Simulation summary

VSe in P63/mmc, +2.4% uniaxial strain along [1-100], other dimensions held by PBEsol+DMFT (remark: not the ground state) => largest long-lived d-shell local moment in the paramagnetic state 2.961 Bohr magnetons, maximum instantaneous local moment of a d shell 3.106 Bohr magnetons
Nb3MoRu2 in P4/mmm, +1.5% uniaxial strain along [001] by WC (remark: doubtful: the k-mesh, or the interpolation on it, may be too coarse) => DOS near E$_{F}$ (about ±0.2 eV) 0.814 states/eV per atom
L10 FeNi in P4/mmm, #123, pressure: 4 GPa by DFT (LDA) => DOS near E$_{F}$ (about ±0.2 eV) 0.659 states/eV per atom, Fermi velocity averaged over the Fermi surface 4.334 10⁵ m/s, spin polarization near the Fermi level -22.05 %, largest single-site spin moment (m$_{max}$) 2.445 Bohr magnetons [experiment: Fe0.5Ni0.5 (alloy, Fm-3m) at ambient pressure: ordered moment = 2.6 μB (for Fe, neutron diffraction and magnetometry)]
WC in P6$_{3}$/mmc, #194 by BEEF-vdW => 589 nm reflectivity 56.90 %, optical constant n at 589 nm 3.946, extinction coefficient at 589 nm 3.487, optical constant n at 193 nm 2.073, extinction coefficient at 193 nm 1.959
NiSn in C2/m by hybrid DFT (HSE06) => theoretical energy gap 0.00 eV
Mg$_{4}$IrCu$_{3}$ in P4/mmm, #123 by SevenNet-0 (machine-learned potential) => heat of formation -0.19 eV per atom
wurtzite ZnTe in P6$_{3}$mc, #186, uniaxial strain ∥ [11-20]: +1% by DFT-PBEsol => volume 27.9 Å3/atom [experiment: unstrained ZnTe (P63mc): volume = 27.59 Å³/atom (diffraction)]
Ag2Cu3CoSn2 in Pm by DFT-PBEsol => heat of formation 0.07 eV per atom